{"compound": "CsBiO3", "space_group": "Pm-3m", "method": "DFT (PBEsol)", "remark": "doubtful", "average DOS within approximately ±0.2 eV of the Fermi level [states/eV per atom]": 0.604}
{"compound": "rhombohedral CuSbC₂O₆", "space_group": "R3̄", "method": "PET-MAD-S 1.6 (machine-learned potential)", "volume [Å^3/atom]": 11.2}
{"compound": "ZnO", "system": "-0.5% axial strain in the [0001] direction", "method": "DFT (PBE)", "volume [Å^3/atom]": 12.4, "experiment": "unstrained ZnO (P63mc): volume 11.90 Å³/atom (293 K, diffraction)"}
{"compound": "rhombohedral BaTiO3", "space_group": "R3m", "system": "-2% biaxial strain in the (0001) plane", "method": "DFT (PBE)", "volume [Å^3/atom]": 13.1, "experiment": "unstrained BaTiO3 (R3m): volume 12.83 Å³/atom (diffraction)"}
{"compound": "Cu5AuSn2", "space_group": "Amm2", "method": "PET-OMAD-S (machine-learned potential)", "remark": "without LO-TO splitting", "highest optical phonon frequency at Γ [cm-1]": 209}
{"compound": "orthorhombic AgRu₃", "space_group": "Cmmm", "method": "DFT (PBEsol)", "average DOS within approximately ±0.2 eV of the Fermi level [states/eV per atom]": 1.343, "average Fermi velocity [10⁵ m/s]": 3.530}
{"compound": "LiMgGa2Ge2", "space_group": "P3m1", "method": "MACE-MPA-0 (machine-learned potential)", "volume [Å^3/atom]": 18.8}
{"compound": "Sn4P3", "space_group": "R-3m", "system": "-0.75% uniaxial strain along [11-20]", "method": "rev-vdW-DF2", "volume [Å^3/atom]": 24.8}
{"compound": "orthorhombic ordered InTe₀.₇₅S₀.₂₅", "space_group": "Cmmm", "system": "(001) in-plane biaxial strain of +1.6%", "method": "HSE06@PBE", "theoretical bandgap [eV]": 0.61}
{"compound": "orthorhombic W₂TaO₈", "space_group": "Amm2", "system": "-0.8% axial strain in the [010] direction", "method": "DFT (PBE)", "average DOS within approximately ±0.4 eV of the Fermi level [states/eV per atom]": 0.203}
{"compound": "rutile TiO₂", "system": "(001) in-plane biaxial strain of -2%", "method": "DFT (PBEsol)", "remark": "without LO-TO splitting", "highest optical phonon frequency at Γ [cm-1]": 834, "experiment": "unstrained TiO2 (rutile, P42/mnm): highest zone-centre phonon 826 cm⁻¹ (Raman-active B2g mode)"}
{"compound": "orthorhombic ordered Ge₀.₅Si₀.₅O₂", "space_group": "Pmn2₁", "method": "DFT (PBE)", "theoretical minimum direct band gap [eV]": 2.556}
{"compound": "CdSiTe2", "space_group": "P-6m2", "method": "DFT-LDA", "volume [Å^3/atom]": 29.7}
{"compound": "cubic W₄TaHf", "space_group": "F4̄3m", "method": "r2SCAN meta-GGA", "theoretical bandgap [eV]": 0.00}
{"compound": "hexagonal HfMnSi", "space_group": "P6₃/mmc", "system": "lattice parameters set to BeHfSi values", "method": "WC", "average DOS within approximately ±0.2 eV of the Fermi level [states/eV per atom]": 0.880, "largest atomic spin magnetic moment [Bohr magnetons]": 0.000}
{"compound": "tetragonal TiZrPb₂O₆", "space_group": "I4mm", "system": "+0.8% axial strain in the [001] direction", "method": "DFT (PBE)", "strain energy per atom [meV/atom]": 0.032, "stress along the uniaxial loading direction (positive for tension) [GPa]": 0.101}
{"compound": "monoclinic AlGa₃P₃As", "space_group": "Cm", "system": "(001) in-plane biaxial strain of +3%", "method": "PBEsol+D3(BJ)", "volume [Å^3/atom]": 21.4}
{"compound": "rhombohedral SnMgLi₂Ge₂", "space_group": "R3m", "system": "(0001) in-plane biaxial strain of +0.8%", "method": "optB88-vdW", "theoretical bandgap [eV]": 0.00}
{"compound": "LiNbO3-type MgSiO₃", "system": "-1.6% axial strain in the [11̄00] direction", "method": "MACE-MPA-0 (machine-learned potential)", "softest optical mode frequency at q = 0 (negative if unstable) [cm-1]": 264.6}
{"compound": "AcCl3", "space_group": "P63/m", "method": "r2SCAN meta-GGA", "remark": "without LO-TO splitting", "highest optical phonon frequency at Γ [cm-1]": 241}
{"compound": "trigonal WNbSe₃Te", "space_group": "P3m1", "method": "r²SCAN+D3(BJ)", "enthalpy of formation [eV per atom]": -0.66}
{"compound": "Cu2InGaS4", "space_group": "I-4", "method": "PBE0", "theoretical minimum direct band gap [eV]": 2.357}
{"compound": "orthorhombic CrW₃O₁₂", "space_group": "Pmmm", "system": "lattice parameters set to W₃MoO₁₂ values", "method": "DFT (PBEsol)", "remark": "doubtful", "average DOS within approximately ±0.4 eV of the Fermi level [states/eV per atom]": 0.393}
{"compound": "tetragonal ZrGeO₄", "space_group": "P4/nbm", "method": "DFT (PBE)", "effective mass of electrons [m_e]": 0.98}
{"compound": "hexagonal GeC", "space_group": "P6₃/mmc", "method": "GFN1-xTB (tight binding)", "remark": "doubtful: it relaxed to a cell whose proportions differ from the given one's by over 8%", "softest optical mode frequency at q = 0 (negative if unstable) [cm-1]": 19.27}
{"compound": "tetragonal Fe₇CuC₂", "space_group": "P4/mmm", "method": "PET-OMat-S (machine-learned potential)", "G_Hill [GPa]": 66.50, "polycrystalline Young's modulus (Hill) [GPa]": 179.2, "stiffness matrix element C11 [GPa]": 288.1, "stiffness matrix element C12 [GPa]": 177.8, "stiffness matrix element C13 [GPa]": 121.8, "stiffness matrix element C33 [GPa]": 339.4}
{"compound": "trigonal Ca₂SrF₆", "space_group": "P3̄m1", "method": "r2SCAN meta-GGA", "K0 [GPa]": 83}
{"compound": "NiCuAl2", "space_group": "P4/mmm", "system": "-1% biaxial strain in the (100) plane", "method": "DFT (PBE)", "volume [Å^3/atom]": 12.6}
{"compound": "trigonal GaIn₂N₃", "space_group": "P3m1", "method": "PBE0@PBE", "theoretical bandgap [eV]": 1.73}
{"compound": "tetragonal AgCoGdB₂", "space_group": "I4̄m2", "system": "at a pressure of 16 GPa", "method": "PET-OMat-S (machine-learned potential)", "volume [Å^3/atom]": 11.9}
{"compound": "monoclinic ordered W₀.₇₅Mo₀.₂₅", "space_group": "P2/m", "system": "-0.75% axial strain in the [100] direction", "method": "DFT (PBE)", "average DOS within approximately ±0.2 eV of the Fermi level [states/eV per atom]": 0.494}
{"compound": "monoclinic ordered Mg₀.₃₇₅Zn₀.₆₂₅O", "space_group": "Cm", "system": "-1% axial strain in the [100] direction", "method": "rigid-ion Morse (force field)", "volume [Å^3/atom]": 11.8}